Simulation summary

## CuInNF (space group P3m1)
MS2 results
remark: doubtful: the gap is so narrow that the bands may be crossed or inverted
computed minimum direct energy gap: 0.429 eV

## InAlN₂ (space group I4̄2d)
HSE06@PBE results
computed VBM–CBM gap: 2.36 eV
measured: Al0.5In0.5N (alloy, wurtzite, P63mc): optical gap = 2.56 eV (film, sputtered on sapphire, degenerate n-type 10^20-10^21 cm-3, Burstein-Moss shifted)

## MnP-type FeP (space group Pnma), (001) biaxial strain, ε = -1.5%
PET-OMat-S (machine-learned potential) results
average volume per atom: 11.1 A^3/atom
measured: unstrained FeP (Pnma): volume = 11.80 Å³/atom (diffraction)

## SnSiS2Se2, sheet, -1.2% biaxial strain in its plane
PBEsol results
remark: doubtful
electron affinity (EA): 5.46 eV

## In₂GaAlO₄ (space group P6̄m2)
MACE-MPA-0 (machine-learned potential) results
average volume per atom: 13.0 A^3/atom

## In₂GaAlO₆ (space group R3), uniaxially strained by +3% along [0001], zero transverse strain
PBE results
remark: doubtful
orientationally averaged effective hole mass (harmonic average): 1.640 m_e

## SiSn (space group P3m1)
PBE results
average volume per atom: 28.2 A^3/atom

## Sr2Mn2Pb (space group Pbam)
PBE results
maximum local spin moment: 3.670 μB

## Si₅GeN₈ (space group Pm), (100) biaxial strain, ε = -2.4%
GFN1-xTB (tight binding) results
average volume per atom: 11.2 A^3/atom

## CuFeV₄O₁₂ (space group P1̄), +1% [100] uniaxial strain
LDA results
maximum local spin moment: 3.393 μB
strain energy Es: 0.109 meV atom⁻¹
uniaxial stress σ (positive in tension): 0.346 GPa

## SrCaCu₂O₄ (space group I4/mmm)
PBE results
N(E) within ~0.2 eV of EF: 0.190 states/eV per atom

## CuAlC2O6 (space group R-3), +1.5% biaxial strain in the (0001) plane
WC results
strain energy Es: 3.674 meV atom⁻¹
mean biaxial stress (tension positive): 4.303 GPa

## PdNi₃Si₄ (space group Pm)
GFN1-xTB (tight binding) results
remark: doubtful: it relaxed to a cell whose proportions differ from the given one's by over 8%; without LO-TO splitting
highest optical phonon frequency at Γ: 323 cm^-1

## V₂PbGe (space group Pmmm)
PBEsol results
heat of formation: 0.35 eV atom⁻¹

## FeCo₃PdNi₃ (space group P4̄m2)
SevenNet-0 (machine-learned potential) results
remark: without LO-TO splitting
highest optical phonon frequency at Γ: 253 cm^-1

## Fe₄Ni (space group R3̄m), 6 GPa
PBE results
lattice parameter a: 2.454 angstrom
lattice constant c: 30.43 angstrom
crystallographic density Dx: 8.854 g/cm³
average nearest-neighbor distance: 2.429 angstrom
minimum distance from Ni to its nearest neighbors: 2.454 angstrom
maximum first-shell bond length around nickel: 2.493 angstrom

## Ga₃PNSb (space group P3m1)
PET-OMAD-S (machine-learned potential) results
lowest q = 0 optical phonon frequency ν_opt (minus sign if imaginary): 49.12 cm^-1

## Ru₂Pd₅Ge₂Si₂ (space group P3m1)
LDA results
remark: doubtful: it includes the strain energy of another functional's geometry
heat of formation: -0.35 eV atom⁻¹

## HfZrO3Se (space group Pmm2)
MACE-MPA-0+D3(BJ) (machine-learned potential) results
heat of formation: -2.93 eV atom⁻¹

## HfZrO₄ (space group Cmmm)
PBEsol results
remark: doubtful
electron effective mass: 0.84 m_e

## Cu₂InGaSe₄ (space group I4̄), (001) biaxial strain, ε = +3%
PBE results
out-of-plane strain ε⊥ for the (001) orientation: -3.687 %

## TiRh₂Al (space group P4/mmm)
RPBE results
computed VBM–CBM gap: 0.00 eV

## Sn4SSe3 (space group Pm), at 2 GPa
rev-vdW-DF2 results
remark: doubtful
orientationally averaged effective hole mass (harmonic average): 0.181 m_e

## MoSSe (space group P3̄m1), +1.5% [0001] uniaxial strain
LDA results
computed minimum direct energy gap: 1.657 eV

## MgGeO₂ (space group Amm2), at the lattice parameters of MgSnO₂
rev-vdW-DF2 results
average nearest-neighbor distance: 2.017 angstrom
average Ge-site bond length (5 nearest neighbors): 2.218 angstrom

## Sn₂PbSi (space group R3m)
SevenNet-l3i5 (machine-learned potential) results
bulk modulus K: 41 GPa

## K₂Si₂O₅ (space group I4₁/a)
PET-OMAD-S (machine-learned potential) results
average volume per atom: 16.4 A^3/atom
measured: K2Si2O5 (Cc): volume = 15.15 Å³/atom (150 K, diffraction)

## Fe₃SSe₂ (space group P3̄m1)
SevenNet-l3i5 (machine-learned potential) results
average volume per atom: 14.3 A^3/atom

## SnPt₂S₆ (space group P3̄m1)
r2SCAN+rVV10 results
remark: without LO-TO splitting
highest optical phonon frequency at Γ: 368 cm^-1

## CdHgS2 (space group R3m), -1.2% biaxial strain in the (0001) plane
r2SCAN results
strain energy Es: 2.339 meV atom⁻¹
mean biaxial stress (tension positive): -1.145 GPa

## CuGaO₂ (space group I4mm), 16 GPa
r2SCAN+D3(BJ) results
volume strain εV: -17.72 %

## LuCr4Ge2 (space group P42/mnm)
PBE results
average volume per atom: 15.0 A^3/atom